Within PET-OMat-S (machine-learned potential), 211 MAX phase Nb2AlC (-1% biaxial strain in the (11-20) plane) is found to have a volume of 14.6 Å³/atom.

Within r²SCAN, the hafnium zirconium vanadium oxide Hf2ZrVO8 [Cmmm] (-1.2% biaxial strain in the (001) plane) is found to have a volume of 11.7 Å³/atom.

WSeTe [P63mc] was studied in PBE+D3(BJ), where its volume equals 21.9 Å³/atom.

Within SevenNet-0 (machine-learned potential), the potassium copper arsenide K3Cu3As2 [R-3m] is found to have a volume of 25.2 Å³/atom.

MoGeNi [I4mm] was studied in MACE-MPA-0 (machine-learned potential), where its volume equals 13.2 Å³/atom.

Within SevenNet-0+D3(BJ) (machine-learned potential), hafnium silicate (HfSiO4) [P2/c] (at 8 GPa) is found to have a volume of 10.7 Å³/atom. In experiments on HfSiO4 (I41/amd) at ambient pressure, the volume is 10.73 Å³/atom (diffraction).

the cobalt nickel silicide CoNiSi4 [P4/mmm] was studied in MACE-MPA-0 (machine-learned potential), where its volume equals 13.1 Å³/atom.

the hafnium titanium carbide Hf2TiC3 [P-3m1] (-1.5% biaxial strain in the (0001) plane) was studied in PET-OMAD-S (machine-learned potential), where its volume equals 11.2 Å³/atom.

Rh2O3 [R-3c] (+1.5% biaxial strain in the (10-10) plane) was studied in GGA-PBE, where its volume equals 11.1 Å³/atom.

Ge2BiSb3Te8 [Cm] (at 3 GPa) was studied in r²SCAN, where its volume equals 28.9 Å³/atom.

MnNi3Al2 intermetallic [P4/mmm] was studied in GGA-PBEsol, where its volume equals 11.8 Å³/atom.

the hafnium zirconium niobium oxide Hf2ZrNbO8 [Amm2] was studied in MACE-MPA-0 (machine-learned potential), where its volume equals 11.3 Å³/atom.

Within GGA-PBEsol, WTiS4 [Imma] (at 5 GPa) is found to have a volume of 16.5 Å³/atom.

Within EAM (force field), AuAg intermetallic [P-6m2] is found to have a volume of 16.8 Å³/atom.

La4ZnAs4O [P-43m] (+1.5% biaxial strain in the (001) plane) was studied in GGA-PBEsol, where its volume equals 24.9 Å³/atom.

Hf4PtCd [C2/m] was studied in SevenNet-l3i5 (machine-learned potential) (remark: doubtful: it relaxed to a cell whose proportions differ from the given one's by over 8%), where its volume equals 20.8 Å³/atom.

Al3As2Sb [P3m1] (+0.5% biaxial strain in the (10-10) plane) was studied in r2SCAN+rVV10, where its volume equals 25.0 Å³/atom.

the lithium tin tungsten selenide Li2SnWSe6 [R3] was studied in GGA-PBEsol, where its volume equals 24.1 Å³/atom.

delta′-niobium nitride [P63/mmc] (+1.6% biaxial strain in the (0001) plane) was studied in PET-MAD-S 1.6 (machine-learned potential), where its volume equals 11.0 Å³/atom. Measurements on unstrained NbN (P63/mmc) find a volume of 10.55 Å³/atom (diffraction).

Within r²SCAN, LaTiO2S [P4/mmm] is found to have a volume of 15.2 Å³/atom.

Within PET-OMat-S (machine-learned potential), Nd2Li3Ag intermetallic [R-3m] is found to have a volume of 23.2 Å³/atom.

Within GGA-PBE, Zr2Fe2AsI [R3m] is found to have a volume of 17.9 Å³/atom.

Within GGA-PBEsol, SnSi3O8 [C2] is found to have a volume of 15.6 Å³/atom.

Within r²SCAN, potassium zinc fluoride fluoroperovskite is found to have a volume of 13.3 Å³/atom. In the lab, it shows a volume of 13.29 Å³/atom (diffraction).

WGeSi [Cm] (+1% uniaxial strain along [010]) was studied in SevenNet-0 (machine-learned potential), where its volume equals 14.6 Å³/atom.

InBP2 [P-3m1] was studied in PBE+D3(BJ), where its volume equals 17.5 Å³/atom.

Within GGA-PBE, face-centered cubic iridium is found to have a volume of 14.4 Å³/atom. When it is measured, the volume is 14.15 Å³/atom (diffraction).

Within PET-OMAD-S (machine-learned potential), silicon (Si) [P63/mmc] is found to have a volume of 14.0 Å³/atom. When Si (Fd-3m) is measured, the volume is 20.02 Å³/atom (diffraction).

Within GGA-PBEsol, Ti2TaNbAl12 intermetallic [Pmmm] (-2% uniaxial strain along [100]) is found to have a volume of 15.5 Å³/atom.

Within GGA-PBEsol, silicon carbide (SiC) [R3m] (at 9 GPa) is found to have a volume of 10.0 Å³/atom. Experiment gives SiC (P3m1) at ambient pressure a volume of 10.35 Å³/atom (diffraction).

Within revPBE, the indium gallium arsenide In2GaAs3 [Imm2] is found to have a volume of 28.6 Å³/atom.

BiSb [P21/m] (-1% uniaxial strain along [001]) was studied in GGA-PBE, where its volume equals 34.4 Å³/atom.